Compound, Space group, Case, Method, Remark, Result, expt.
InAl3As4, "Cm, #8", -, DFT-HSE06, -, computed lowest direct bandgap 2.083 eV, -
Mg3Zn2CdTe6, "P31m, #157", -, r²SCAN+D4, -, computed bandgap energy 1.89 eV, -
Cd7SeTe6, "R-3m, #166", -, PET-OMAD-S (machine-learned potential), -, mean atomic volume 26.3 Å³/atom, -
Mn3Co, P4/mmm, -, DFT-PBE, doubtful, mass per unit volume 7.951 g/cm³; average nearest-neighbour interatomic distance 2.476 Å; lattice parameter a 4.049 Å; c-axis lattice parameter 2.849 Å; average Mn-site bond length (8 nearest neighbors) 2.476 Å, -
TiSn2S4Se2, -, nanosheet, DFT-PBE, doubtful: the gap is so narrow that the bands may be inverted, directionally averaged hole effective mass (harmonic mean) 0.306 m_e, -
Cs2CuInCl6, "P-3m1, #164", -, DFT (LDA), -, effective mass of electrons 0.59 m_e, -
Y4Al4Ge3Si, Amm2, -, DFT-r2SCAN, -, DOS within ~0.4 eV of E_F 0.272 states/eV per atom, -
PbHgSeTe, "R3m, #160", -, PBE+D3(BJ), -, lowest q = 0 optical phonon frequency ν_opt (minus sign if imaginary) 13.17 cm-1, -
HfZrO4, "R-3m, #166", at 8 GPa, DFT-PBEsol, -, mean atomic volume 10.4 Å³/atom, -
V2PbGe, "Pmmm, #47", -, PET-OMat-S (machine-learned potential), without LO-TO splitting, highest phonon wavenumber at q = 0 (without LO–TO splitting) 297 cm-1, -
PtPdSi2, "Pmn21, #31", -1.5% uniaxial strain along [010], DFT-r2SCAN, -, computed bandgap energy 0.00 eV, -
PdNi7Ge4Si4, "Pm, #6", +1.6% uniaxial strain along [001], r²SCAN+SOC, -, DOS within ~0.4 eV of E_F 0.301 states/eV per atom, -
NaCuCl2, "P3m1, #156", -, MACE-MPA-0 (machine-learned potential), -, formation energy from the elements -1.13 eV atom⁻¹, -
InGeSbTe4, "I-4m2, #119", at 8 GPa, DFT-r2SCAN, -, mean atomic volume 27.3 Å³/atom, -
La2Mn3Ir3Ge4, "P2/m, #10", +0.75% biaxial strain in the (001) plane, DFT-PBEsol, doubtful, strain energy per atom 1.545 meV atom⁻¹, -
open-framework Si (Si24), -, at 2 GPa, GFN1-xTB (tight binding), -, mean atomic volume 23.1 Å³/atom, "Si (Fd-3m) at ambient pressure: volume = 20.02 Å³/atom (298 K, diffraction)"
MgSnGe2Sb4, "Cm, #8", -3% uniaxial strain along [010], DFT-r2SCAN, -, lattice parameter a 11.59 Å; cell length b 6.049 Å; c-axis lattice parameter 8.188 Å; mass per unit volume 6.181 g/cm³; average nearest-neighbour interatomic distance 2.866 Å; d_min(Mg–first shell) 2.924 Å, -
WSeTe, "P-6m2, #187", -, DFT (LDA), -, formation energy from the elements -0.32 eV atom⁻¹, -
Ta4WC5, "R-3m, #166", -1.5% biaxial strain in the (0001) plane, DFT-PBE, -, ε_zz (z normal to the (0001) plane) 1.272 %, -
ZrTaAlC, "P-3m1, #164", -, DFT-PBEsol, -, DOS within ~0.4 eV of E_F 0.363 states/eV per atom, -
Bi2ScFeO6, "R3, #146", -, PET-OMat-S (machine-learned potential), -, elastic modulus C44 44.44 GPa; Poisson's ratio from the Hill-averaged bulk and shear moduli 0.298; polycrystalline longitudinal sound velocity 4.702 km/s; polycrystalline transverse sound velocity 2.522 km/s; Debye temperature Θ_D from the average sound velocity 352.4 K, -
InAlSb2, "P3m1, #156", -, DFT-PBEsol, -, formation energy from the elements -0.07 eV atom⁻¹, -
2H-WS2, -, -, r²SCAN+rVV10, -, computed bandgap energy 1.14 eV, "band gap = 1.4 eV (layered van der Waals crystal, 300 K, ionic liquid-gated ambipolar transistor transfer curves)"
wurtzite ZnO, -, -0.8% biaxial strain in the (0001) plane, DFT-PBEsol, -, lowest q = 0 optical phonon frequency ν_opt (minus sign if imaginary) 86.44 cm-1, -
Mg2HfSiO6, "R3, #146", -, DFT-PBEsol, -, formation energy from the elements -2.96 eV atom⁻¹, -
MoFe2Al, "Fm-3m, #225", -, DFT-PBEsol, -, mean atomic volume 12.1 Å³/atom, -
TiS2, -, "nanosheet, on the lattice of TiSe2", DFT-PBEsol, -, VBM depth below vacuum 5.93 eV, -
Ru2Ni, "P-3m1, #164", -, DFT (LDA), -, formation energy from the elements 0.16 eV atom⁻¹, -
HfSiC2, P63mc, -, TPSS, -, effective mass of electrons 0.32 m_e, -
rock-salt NaF, Fm-3m, -, SevenNet-l3i5 (machine-learned potential), -, mean atomic volume 13.0 Å³/atom, "volume = 12.44 Å³/atom (303 K, diffraction)"
Al4TeSeS2, "P3m1, #156", -, r²SCAN+D3(BJ)+SOC, -, computed lowest direct bandgap 1.464 eV, -
NiAs-type PtSn, -, +2% uniaxial strain along [1-100], DFT-PBEsol, -, ⟨ε_⊥⟩ -0.793 %, -